vdW-DF3-opt1 run on C13H6F4O4Te [P212121] finished: theoretical bandgap energy = 2.18 eV
r²SCAN run on Pb2H3Br [#164] (remark: without LO-TO splitting) finished: highest-frequency Γ mode without LO–TO splitting = 876 cm⁻¹
rev-vdW-DF2 run on HgO [F-43m] (remark: doubtful) finished: average volume per atom = 18.2 Å³/atom; vs experiment: HgO (Imm2): volume 16.13 Å³/atom (diffraction)
GGA-PBEsol run on Cr3Si-type triniobium aluminide finished: average volume per atom = 17.0 Å³/atom